tetragonal Y₃Mn₂CoSi₃ [P4/nmm] by a learned potential, on a structure that the potential relaxed and DFT didn't => MLIP-relaxed volume (no DFT relaxation) 17.98 Å3/atom, MLFF formation energy E_form of the MLFF-optimised structure without DFT re-optimisation -0.655 eV per atom, energy relative to competing phases from a machine-learning potential, on a geometry optimized with the potential but not with DFT 0.0 meV/atom
triclinic Cs₃NiO₆ [P1̄] by a learned potential, on a structure that the potential relaxed and DFT didn't => MLIP-relaxed volume (no DFT relaxation) 22.57 Å3/atom, MLFF formation energy E_form of the MLFF-optimised structure without DFT re-optimisation -1.092 eV per atom, energy relative to competing phases from a machine-learning potential, on a geometry optimized with the potential but not with DFT 26 meV/atom
monoclinic SrMg₃TiN₄ [Cm] by a learned potential, on a structure that the potential relaxed and DFT didn't => MLIP-relaxed volume (no DFT relaxation) 13.32 Å3/atom, MLFF formation energy E_form of the MLFF-optimised structure without DFT re-optimisation -1.141 eV per atom, energy relative to competing phases from a machine-learning potential, on a geometry optimized with the potential but not with DFT 37 meV/atom
AlBO3 [C2/c] by a learned potential, on a structure that the potential relaxed and DFT didn't => MLIP-relaxed volume (no DFT relaxation) 7.40 Å3/atom, MLFF formation energy E_form of the MLFF-optimised structure without DFT re-optimisation -3.081 eV per atom, energy relative to competing phases from a machine-learning potential, on a geometry optimized with the potential but not with DFT 40 meV/atom [measured: AlBO3 (R-3c): volume 7.91 Å³/atom (diffraction)]
rhombohedral SrSb [R3m] by a learned potential, on a structure that the potential relaxed and DFT didn't => MLIP-relaxed volume (no DFT relaxation) 37.20 Å3/atom, MLFF formation energy E_form of the MLFF-optimised structure without DFT re-optimisation -0.995 eV per atom, energy relative to competing phases from a machine-learning potential, on a geometry optimized with the potential but not with DFT 125 meV/atom
monoclinic Mg₃TiCo₄Ge₄ [Pm] by a learned potential, on a structure that the potential relaxed and DFT didn't => MLIP-relaxed volume (no DFT relaxation) 14.51 Å3/atom, MLFF formation energy E_form of the MLFF-optimised structure without DFT re-optimisation -0.339 eV per atom, energy relative to competing phases from a machine-learning potential, on a geometry optimized with the potential but not with DFT 39 meV/atom
Zr3V4Ge4 [I4/mmm] by a learned potential, on a structure that the potential relaxed and DFT didn't => MLIP-relaxed volume (no DFT relaxation) 16.39 Å3/atom, MLFF formation energy E_form of the MLFF-optimised structure without DFT re-optimisation -0.635 eV per atom, energy relative to competing phases from a machine-learning potential, on a geometry optimized with the potential but not with DFT 41 meV/atom
orthorhombic MgCoSi [Imma] by a learned potential, on a structure that the potential relaxed and DFT didn't => MLIP-relaxed volume (no DFT relaxation) 13.33 Å3/atom, MLFF formation energy E_form of the MLFF-optimised structure without DFT re-optimisation -0.289 eV per atom, energy relative to competing phases from a machine-learning potential, on a geometry optimized with the potential but not with DFT 82 meV/atom